Calculated properties

At the optB86b-vdW level, rhombohedral Ca₃PbS₄ in R-3m shows a volume of 23.6 Å³ per atom.

According to HSE06+D3, Cu2ZnSiSe3S in Cm has a volume of 19.7 Å³ per atom.

According to r²SCAN+rVV10, monoclinic In₁₅IrS₈Se₁₆ in Cm has a volume of 32.4 Å³ per atom.

Measurements on NaSbO3 (R-3) find a volume of 12.92 Å³/atom (diffraction). According to HSE06, ilmenite NaSbO3 in R-3 has a volume of 13.1 Å³ per atom.

At the r2SCAN level, K3Ta2O7 in I4/mmm shows a volume of 14.5 Å³ per atom.

At the HSE06 level, orthorhombic Ag₃KO₃₂Ta₁₂ in P222 shows a volume of 11.1 Å³ per atom.

At the r2SCAN level, Cd2OTe in I-42d shows a volume of 23.8 Å³ per atom.

At the r²SCAN+rVV10 level, orthorhombic CdScSn in Cmmm shows a volume of 21.8 Å³ per atom.

At the r2SCAN level, tetragonal Mg₉Pt₂Sr in I4₁/amd shows a volume of 21.9 Å³ per atom.

In the lab, BaMg2O8V2 (I41/acd) shows a volume of 12.55 Å³/atom (diffraction). At the r²SCAN+U level, trigonal BaMg₂O₈V₂ in P-3 shows a volume of 16.9 Å³ per atom.

According to r²SCAN+rVV10, tetragonal Ga₂GeSe in P-4m2 has a volume of 23.5 Å³ per atom.

According to r2SCAN, CaRhSn2 in Cmcm has a volume of 22.2 Å³ per atom.

According to r²SCAN+rVV10, cubic HgNi₄Sb₁₂ in Im-3 has a volume of 22.9 Å³ per atom.

At the r2SCAN level, triclinic Au₂HLa₂O₆ in P1 shows a volume of 14.5 Å³ per atom.

At the r2SCAN level, hexagonal FePTi in P-62m shows a volume of 12.5 Å³ per atom.

According to r2SCAN, cubic CGaSm₃ in Pm-3m has a volume of 24.7 Å³ per atom.

According to r²SCAN+rVV10, monoclinic S₄TaZr in P2/m has a volume of 20.9 Å³ per atom.

According to r²SCAN+rVV10, hexagonal AlCa₂Mg₃ in P6₃/mmc has a volume of 25.9 Å³ per atom.

At the r²SCAN+rVV10 level, Ta24B6Te47S in Pm (no spin) shows a volume of 26.2 Å³ per atom.

According to HSE06, CaBiS2I in C2/m has a volume of 29.5 Å³ per atom.

According to r2SCAN, orthorhombic CaCu₃Ni₂ in Cmmm has a volume of 14.0 Å³ per atom.

At the r2SCAN level, triclinic O₄ScW in P-1 shows a volume of 11.5 Å³ per atom.

According to r²SCAN+rVV10, monoclinic Ag₂CsInS₃ in P2₁/c has a volume of 23.9 Å³ per atom.

At the r2SCAN level, monoclinic O₆ReSb in P2₁/m shows a volume of 12.3 Å³ per atom.

According to r2SCAN, half-Heusler HoPtSb has a volume of 23.4 Å³ per atom.

According to r2SCAN, Co11RhGa24 in I4/mmm has a volume of 14.8 Å³ per atom.

In the lab, K3SbSe3 (P213) shows a volume of 33.51 Å³/atom (diffraction). At the r²SCAN+rVV10 level, cubic K₃SbSe₃ in P2₁3 shows a volume of 32.7 Å³ per atom.

According to r2SCAN, cubic Nd₂O₇Ru₂ in Fd-3m (ISPIN = 1) has a volume of 12.6 Å³ per atom.

According to r²SCANh, orthorhombic CuHfSe₃Tl in Cmcm has a volume of 23.9 Å³ per atom.

According to r²SCAN+rVV10, monoclinic BeBr₃Rb in C2/m has a volume of 29.5 Å³ per atom.

According to r2SCAN, rhombohedral K₂Nb₃Se₆ in R32 has a volume of 24.6 Å³ per atom.

According to HSE06, Er2OS2 in P21/c has a volume of 18.6 Å³ per atom.